First-principles data

With LDA, we obtain for Co8Nb2TaTi (R3m) (remark: doubtful: it includes the strain energy of another functional's geometry) an enthalpy of formation of -0.29 eV per atom. With PET-OMat-S (machine-learned potential), we obtain for Au3Pd3Sn2 (Pmm2) (-1.6% biaxial strain in the (001) plane) a volume of 17.8 A^3/atom. With PET-OMAD-S (machine-learned potential), we obtain for BiLi2S4Sb (Pmma) (at 0.5 GPa) a volume of 20.1 A^3/atom. Calculations on Ga2V (P6222) with optB86b-vdW (remark: doubtful: it includes the strain energy of another functional's geometry) yield an enthalpy of formation of -0.04 eV per atom. Calculations on GeO8Zr3 (Pmm2) with revPBE (remark: doubtful) yield a m_h* (harmonic average over directions) of 2.171 mₑ. With PBE+D3(BJ), we obtain for a sheet of Bi3SbTe6 (+3% biaxial strain in its plane) (remark: doubtful) an ionisation energy of 4.59 eV. Calculations on Ba3O9Ti2Zr (Cmmm) (+0.8% uniaxial strain along [100]) with PBE yield a volume of 13.9 A^3/atom. Calculations on TaVSe2Te2 (P-6m2) (on the lattice of TaNbSe2Te2) with r2SCAN yield a calculated E_gap of 0.00 eV. Calculations on V2HfSi (Fm-3m) (+2% uniaxial strain along [001]) with PBEsol (remark: doubtful) yield a theoretical density of 8.887 g cm⁻³, a nearest-neighbor distance averaged over all atoms of 2.656 Å, a minimum distance from V to its nearest neighbors of 2.656 Å, a d_max from V to its first coordination shell of 2.656 Å and a mean transverse normal strain of -0.889 %. With MACE-MPA-0 (machine-learned potential), we obtain for a free-standing 2D crystal of ordered GaTe0.5Se0.5 (+1% biaxial strain in its plane) (remark: without LO-TO splitting) an ω_max(Γ) of 257 cm^-1. With PBE, we obtain for IrNiRuTi (P4mm) a calculated E_gap of 0.00 eV. With PBE, we obtain for ordered Hf0.5Ti0.5VO4 (P2) (+1.6% biaxial strain in the (001) plane) a d_max from V to its first coordination shell of 2.031 Å and a strain along the (001) plane normal of -1.890 %. Calculations on CdSeTe2Zn2 (Cm) with PBEsol yield a K_0 of 51 GPa. Calculations on GeS (germanium(II) sulfide) (R3m) (-1.5% biaxial strain in the (0001) plane) with PET-OMat-S (machine-learned potential) (remark: doubtful: it relaxed to a cell whose proportions differ from the given one's by over 8%) yield an energy difference ΔE with respect to the unstrained lattice of 1.402 meV/atom and an average of the two in-plane principal stresses (tension taken as positive) of -0.719 GPa. Calculations on Al2PAs (R3m) (at 4 GPa) with PBE yield a volume strain ε_V of -4.732 %. With PBE0@PBE, we obtain for a free-standing 2D crystal of BrCdI (+1.6% biaxial strain in its plane) a calculated E_gap of 4.34 eV. With PBEsol, we obtain for Ba2O6SnTi (Fm-3m) (+1.2% biaxial strain in the (001) plane) an energy difference ΔE with respect to the unstrained lattice of 3.475 meV/atom and an average of the two in-plane principal stresses (tension taken as positive) of 3.700 GPa. With PBE, we obtain for Ni6BSn2 (P-62m) an enthalpy of formation of -0.16 eV per atom. With r2SCAN, we obtain for Al3AsNP (P3m1) (-1% biaxial strain in the (0001) plane) a lowest zone-centre optic mode frequency (negative when imaginary) of 84.95 cm^-1. With PET-OMAD-S (machine-learned potential), we obtain for Cl2CuNa (Amm2) (remark: without LO-TO splitting) an ω_max(Γ) of 259 cm^-1. With PBEsol, we obtain for ordered Mg0.5Zn0.5O (Pmc21) (+2% uniaxial strain along [100]) a volume of 11.9 A^3/atom. Calculations on CaCu3Zn2 (Cmmm) with PBEsol (remark: doubtful: the k-mesh, or the interpolation on it, may be too coarse) yield an electronic DOS in a window of about ±0.2 eV centered on the Fermi energy of 0.453 states/eV per atom. Calculations on tetragonal silicon(IV) sulfide with PBE+D3(BJ) yield a volume of 20.9 A^3/atom. As measured, SiS2 (I-42d) has a volume of 21.34 Å³/atom (diffraction). Calculations on ordered GaSb0.75As0.25 (P3m1) with PBE yield a volume of 28.4 A^3/atom. Calculations on ReSTe (R3m) with optB88-vdW (remark: without LO-TO splitting) yield an ω_max(Γ) of 360 cm^-1. Calculations on HfZrO4 (I-4m2) with r2SCAN yield an enthalpy of formation of -3.73 eV per atom. With SevenNet-0 (machine-learned potential), we obtain for Au4Cu3PdSn4 (C2/m) (-3.6% uniaxial strain along [001]) a volume of 19.0 A^3/atom. Calculations on LaTiO3 (P3m1) with RPBE yield a magnetization M of 0.20 μ_B/atom. In the lab, LaTiO3 (phase not stated) shows a saturation moment per atom of 0.0014 μB (polycrystal, 4.2 K, weak ferromagnet, approximate value). With PBEsol, we obtain for CdCu2O4Sn (P312) (+2% biaxial strain in the (10-10) plane) an electronic DOS in a window of about ±0.4 eV centered on the Fermi energy of 0.183 states/eV per atom and an average of the two in-plane principal stresses (tension taken as positive) of 4.593 GPa. With PBEsol, we obtain for fluorite-type Ga2Pt (Fm-3m) a unit cell dimension a of 5.920 Å, a theoretical density of 10.71 g cm⁻³ and a nearest-neighbor distance averaged over all atoms of 2.564 Å. Experiment gives it a = 5.923 Å (cubic). With PBE, we obtain for MnFeCo3Ni3 (P4mm) (on the lattice of MnFePd3Ni3) a nearest-neighbor distance averaged over all atoms of 2.611 Å and a mean bond length between the Co site and its 12 nearest neighbours of 2.639 Å. Calculations on IrLa2Sn4 (Amm2) (+2% biaxial strain in the (010) plane) with SevenNet-0 (machine-learned potential) yield an energy difference ΔE with respect to the unstrained lattice of 5.305 meV/atom and an average of the two in-plane principal stresses (tension taken as positive) of 1.490 GPa.